First-principles data

| formula | symmetry | case | method | remark | result | experiment |
|---|---|---|---|---|---|---|
| ordered Ba1.5Ca0.5WO3F4 | P1 | - | DFT (LDA) | doubtful | electron effective mass m* 2.84 m_0 | - |
| MgO | Fm-3m | - | rev-vdW-DF2 | - | computed bandgap 4.23 eV | band gap = 7.8 eV (direct) |
| SrHfO3 | Cmcm | - | DFT-HSE06 | - | computed smallest direct gap 4.936 eV | SrHfO3 (Pnma): band gap = 6.1 eV (film, spectroscopic ellipsometry) |
| corundum-type V2O3 | R-3c | +3.38% shear strain between [0001] and [11-20] | DFT-HSE06 | - | largest single-site spin moment (m_max) 1.896 μB | unstrained V2O3 (R-3c): ordered moment = 1.2 μB (for V) |
| MgRaAsH | P3m1 | - | DFT-r2SCAN | - | bulk modulus 41 GPa | - |
| Pt3Zr | I4/mmm | in the ZrAl3 lattice | SevenNet-0 (machine-learned potential) | - | C44 21.03 GPa; VRH Poisson's ratio 0.404; polycrystalline longitudinal sound velocity 3.709 km/s; transverse acoustic velocity v_T in polycrystalline form 1.486 km/s; elastic Debye temperature θ_D 192.3 K | - |
| Au2PbGa2 | P63/mmc | - | MACE-MPA-0 (machine-learned potential) | - | polycrystalline shear modulus in the Voigt-Reuss-Hill approximation 12.55 GPa; Hill Young's modulus E_H 35.09 GPa; C11 69.59 GPa; C12 51.87 GPa; C13 47.78 GPa; C33 82.01 GPa | - |
| Nb3W2C5 | R-3m | - | TM | - | N(E) within ~0.2 eV of E_F 0.408 states/eV per atom | - |
| Ga2Ir | C2/m | - | TM | doubtful: it includes the strain energy of another functional's geometry | E_f -0.44 eV atom⁻¹ | - |
| ZrMgNa2SeS3 | C2/m | C2/m ordering, 50% unlike pairs | DFT-r2SCAN | - | electron effective mass m* 0.60 m_0 | - |
| NaK2NF6 | Fm-3m | - | SevenNet-0 (machine-learned potential) | - | minimum optical phonon frequency ω_min at the Γ point (imaginary modes negative) 53.97 cm⁻¹ | - |
| NaScAg2Cl6 | R3 | at 6 GPa | optPBE-vdW | doubtful | electron effective mass m* 2.32 m_0 | - |
| PbNi4Ca4 | C2/m | - | DFT-r2SCAN | - | mean distance between the lead site and the 4 closest atoms 2.643 Å | - |
| C5H5Br3GaN | P2_1/c | - | BEEF-vdW | - | computed bandgap 3.54 eV | - |
| MnTiHfBa3O9 | P3m1 | - | mBJ | - | net magnetic moment μ 0.20 μB per atom | - |
| SnVTa2Se8 | P3m1 | - | r2SCAN+rVV10 | - | net magnetic moment μ 0.10 μB per atom | - |
| InGaPAs | Pmn21 | - | MACE-MPA-0 (machine-learned potential) | without LO-TO splitting | highest optical phonon frequency at Γ 335 cm⁻¹ | - |
| Ni2LaO4 | I4_1/a | - | DFT-r2SCAN | - | E_f -2.04 eV atom⁻¹ | - |
| Ag6Au2Mn | P-1 | - | SevenNet-l3i5 (machine-learned potential) | without LO-TO splitting | highest optical phonon frequency at Γ 163 cm⁻¹ | - |
| Lu2S3 | R-3m | +1% (0001) biaxial strain | HSE06+D3 | - | computed smallest direct gap 3.599 eV; hole effective mass m_h* harmonically averaged over directions 0.798 m_0; strain energy 1.599 meV atom⁻¹; mean in-plane stress σ_∥ (positive = tensile) 1.212 GPa | - |
| InSeCl | Pmmn | on the lattice of ScSeCl | r2SCAN50 | - | absorption edge at α = 10 μm⁻¹ 5.604 eV; reflectance at 589 nm 13.86 %; refractive index n (λ = 589 nm) 2.186; absorption index k at 589 nm 0.000; refractive index n (λ = 193 nm) 3.329; absorption index k at 193 nm 0.792 | - |
| Bi2ZnK2Na2 | R-3m | - | DFT-PBEsol | - | E_f -0.27 eV atom⁻¹ | - |
| LiCa5Ag5Sn | Imm2 | - | DFT-HSE06 | - | N(E) within ~0.4 eV of E_F 0.438 states/eV per atom | - |
| PbAs2O2F8 | P-1 | - | rev-vdW-DF2 | doubtful | hole effective mass m_h* harmonically averaged over directions 4.086 m_0 | - |